First-principles data

When As2 Lu1 Na1 O7 (C2) is calculated with DFT-PBEsol (remark: without LO-TO splitting), the highest Γ-point phonon frequency is 885 1/cm.

When 3R-TaS2 (R3m) (-2% biaxial strain in the (0001) plane) is calculated with rev-vdW-DF2 (remark: without LO-TO splitting), the highest Γ-point phonon frequency is 405 1/cm. In experiments on unstrained TaS2 (2H, P63/mmc), the highest zone-centre phonon is 404 cm⁻¹ (single crystal, 300 K, Raman spectroscopy).

We ran DFT (LDA) on elemental phosphorus (R-3m) (at 2 GPa) (remark: without LO-TO splitting) and found that its highest Γ-point phonon frequency is 576 1/cm. Measurements on P (orthorhombic A17 black phosphorus, Cmce) at ambient pressure find a highest zone-centre phonon of 467 cm⁻¹ (Raman).

When ordered Sn0.4Ge0.2Si0.4 (R-3m) is calculated with DFT-r2SCAN (remark: without LO-TO splitting), the highest Γ-point phonon frequency is 402 1/cm.

When pyrite palladium diselenide (at 8 GPa) is calculated with PET-OMAD-S (machine-learned potential) (remark: without LO-TO splitting), the highest Γ-point phonon frequency is 220 1/cm. As measured, PdSe2 (orthorhombic puckered pentagonal layered, Pbca) at ambient pressure has a highest zone-centre phonon of 271.5 cm⁻¹ (300 K, Raman).

When Ba2 Br5 (Ibam) is calculated with PET-MAD-S 1.6 (machine-learned potential) (remark: without LO-TO splitting), the highest Γ-point phonon frequency is 164 1/cm.

We ran DFT-r2SCAN on Na3 O4 Re1 (I-42m) (remark: without LO-TO splitting) and found that its highest Γ-point phonon frequency is 871 1/cm.

We ran PET-MAD-S 1.6 (machine-learned potential) on Hf5Pt3 (P-4m2) (+2% uniaxial strain along [001]) (remark: without LO-TO splitting) and found that its highest Γ-point phonon frequency is 227 1/cm.